SevenNet-l3i5+D3(BJ) (machine-learned potential) run on BaSrZr2O6 (space group Pmm2) finished: ΔHf = -3.3 eV atom⁻¹
DFT-LDA run on magnesium yttrium selenide MgY₂Se₄ (space group I4̄, no. 82) finished: volume per atom = 30 Å³/atom
GGA-PBEsol run on Sc₆CoNi intermetallic (space group Pmmm, no. 47), -1.2% uniaxial strain along [010] finished: calculated band gap Eg = 0.0 eV
PET-MAD-S 1.6 (machine-learned potential) run on BaAg₂ZnSn intermetallic (space group Imm2, no. 44) finished: Hill-averaged shear modulus GH = 16.74 GPa, Young's modulus (Voigt–Reuss–Hill average) = 44.80 GPa, isotropic Poisson ratio (VRH) = 0.338, isotropic aggregate VP = 3.098 km/s, transverse acoustic velocity vT in polycrystalline form = 1.532 km/s, Debye temperature (elastic) = 175.1 K
HSE run on MgSiO₃ post-perovskite (space group Cmcm, no. 63), at 1.5 GPa finished: calculated minimum direct band gap = 7.190 eV, 50th-percentile optical transition energy = 15.84 eV; vs experimental value: MgSiO3 (enstatite, Pbca) at ambient pressure: band gap = 8.8 eV (300 K, normal-incidence specular reflectance)
TM run on NpAlGa intermetallic (space group P6/mmm, no. 191) (remark: doubtful) finished: DOS near EF (about ±0.4 eV) = 1.307 states/eV per atom, near-EF spin polarization = -8.26 %, largest local spin magnetic moment μ_spin = 3.305 μ_B
r2SCAN+D3(BJ) run on Ti2Zr2S7Se (space group P3m1) finished: 50th-percentile optical transition energy = 2.739 eV
GGA-PBEsol run on HfCo₅ intermetallic (space group Cmmm, no. 65) finished: ΔHf = -0.1 eV atom⁻¹
DFT-LDA run on OsHBr₂Cl₄ (space group C2/m, no. 12), -3% biaxial strain in the (100) plane finished: largest local spin magnetic moment μ_spin = 1.611 μ_B
HSE run on Ge₂Bi₂Te₅ (space group P1, no. 1), P1 order with 56% unlike pairs finished: ΔHf = -0.1 eV atom⁻¹; vs experimental value: Ge2Bi2Te5 (P-3m1): formation enthalpy = -210 kJ/mol (powder, 298 K, EMF of concentration cells)
HSE run on thallium uranium fluoride TlUF₆ (space group R3̄, no. 148) finished: calculated band gap Eg = 4.3 eV
r²SCAN run on Ca₂MgAg₄Al₃ intermetallic (space group P4̄m2, no. 115) finished: DOS near EF (about ±0.2 eV) = 0.440 states/eV per atom
GGA-PBEsol run on europium copper arsenide EuCuAs (space group P4/nmm, no. 129) finished: DOS near EF (about ±0.2 eV) = 1.520 states/eV per atom, near-EF spin polarization = 96.09 %, largest local spin magnetic moment μ_spin = 6.563 μ_B, relative energy E_rel (reference: I41md structure) = 48.74 meV atom⁻¹; vs experimental value: EuCuAs (P63/mmc): ordered moment = 6.95 μB (for Eu, at 1.5 K, by neutron diffraction, on a powder)
PET-OMat-S (machine-learned potential) run on yttrium copper germanide Y₃Cu₄Ge₄ (space group Immm, no. 71) finished: volume per atom = 18 Å³/atom
rVV10 run on CH₄As₂Te (space group P2₁/c, no. 14) (remark: without LO-TO splitting) finished: ω_max(Γ) = 2073 cm-1
GFN1-xTB (tight binding) run on Ga₃AlNP₃ (space group Pmm2, no. 25) finished: min. optical phonon freq. at Γ (imag. as negative) = 77.11 cm-1